Calculated properties

formula & space group & system & observed & method & remark & result \\
\hline
CoNi₂Cu₃ & Pmmm & - & - & DFT-PBE & - & density of states within about 0.2 eV of the Fermi level 0.798 states/eV per atom; spin polarisation near the Fermi level -56.17 %; largest spin moment on one atom 1.829 μB \\
WSeTe & - & neutral Te_Se in a sheet, cell size N_atoms = 36 & - & DFT-PBEsol & - & computed widest gap near the Fermi level 1.354 eV; computed gap between filled and empty levels 1.354 eV \\
InGa₃Te₂S₂ & P3m1 & - & - & HSE06@PBE & doubtful: the step to a band edge, which was taken from another method's bands, may not hold here & computed gap between filled and empty levels 0.095 eV \\
LaYC₂I₂ & Cm & - & - & PBE+D3(BJ) & - & mean spacing of the layers 10.53 Å \\
AlN & F-43m & (110) surface, 20.1 Å film & AlN (F-43m): smallest direct gap 5.93 eV (film, spectroscopic ellipsometry) & HSE06@PBE & - & computed smallest direct gap 4.179 eV \\
manganese telluride (MnTe) & Cmcm & S_Te, 1-in-16 replacement & - & DFT-PBEsol & - & lattice constant a 3.909 Å; lattice constant b 7.178 Å; lattice constant c 5.972 Å; mean distance from the doped site to its 6 nearest neighbours 2.424 Å; change in volume per atom -1.236 % \\
TiSiCO₆ & P2 & - & - & DFT-PBEsol & - & mean electronic relative permittivity 3.164 \\
MoGeSi & I4mm & (110) surface, slab thickness = 9.3 Å & - & DFT (LDA) & - & computed band gap 0.00 eV \\
ZrSnO₄ & I4₁/amd & - & - & DFT-PBE & - & formation energy -2.25 eV per atom \\
ordered WSe₁.₅S₀.₅ & - & As_S in a sheet, As doping level: 16.7% & - & DFT-PBEsol & - & height between the outermost atoms 3.486 Å; mean distance from the doped site to its 3 nearest neighbours 2.562 Å; change in area per atom 0.229 % \\
NbW3S2Se6 & P3m1 & Br substituting for Se (site 1 of 6), 1 in 18 & - & rev-vdW-DF2 & - & density of states within about 0.4 eV of the Fermi level 0.296 states/eV per atom \\
InGaAl₂N₄ & Pmm2 & neutral v_Ga, cell size N_atoms = 32 & - & DFT-r2SCAN & doubtful & computed gap between filled and empty levels 0.662 eV \\
silver copper sulfide (AgCuS) & Cmcm & (010) surface, slab thickness = 10.1 Å & - & DFT-HSE06 & - & electron affinity 4.23 eV \\
HfSSe & Cm & sheet, 2 layers & - & DFT-PBE & doubtful & ionization energy 6.07 eV \\
Be5Cd & R32 & - & - & DFT-PBEsol & - & computed band gap 0.00 eV \\
GaAl3O6 & Pm & - & GaAl3O6 (alloy, R-3c): band gap 7.88 eV (film, XPS energy-loss onset) & rSCAN & - & computed band gap 4.07 eV \\
Sb₃Se₈ & R3̄ & - & - & revPBE & doubtful: it includes the strain energy of another functional's geometry & formation energy 0.04 eV per atom \\
La3Ga & Pm-3m & (111) surface, 11.4 Å film & - & DFT-PBE & - & surface energy 0.71 J/m² \\
TiGe₂O₆ & C2 & (001) surface, slab thickness = 17.6 Å & - & DFT-PBE & - & computed smallest direct gap 3.907 eV \\
Co₂HfSi₂ & I4/mmm & (100) surface, slab thickness = 5.6 Å & - & DFT-PBE & - & mean distance to the nearest neighbour 2.331 Å; distance between the film's outermost nuclei 4.033 Å; shortest distance between two atoms 2.180 Å \\
Mn & Fm-3m & - & Mn (I-43m): density 7.43 g/cm³ & DFT-PBE & doubtful & lattice constant a 3.503 Å; density 8.486 g/cm³; mean distance to the nearest neighbour 2.477 Å; shortest distance between two atoms 2.477 Å \\
InGa₂AlO₆ & Cm & - & - & r²SCAN+D4 & - & volume 10.9 Å³ per atom \\
rock-salt strontium sulfide & Fm3̄m & neutral v_Sr, cell size N_atoms = 32 & - & DFT-PBE & doubtful: the moment doesn't fit the electron count, so bands are partly filled on this k-mesh & net spin moment of the cell 1.777 μB; largest spin moment on one atom 0.110 μB \\
PtSeTe & P3m1 & freestanding sheet, 5 ML & - & optB88-vdW & doubtful & work function 5.39 eV \\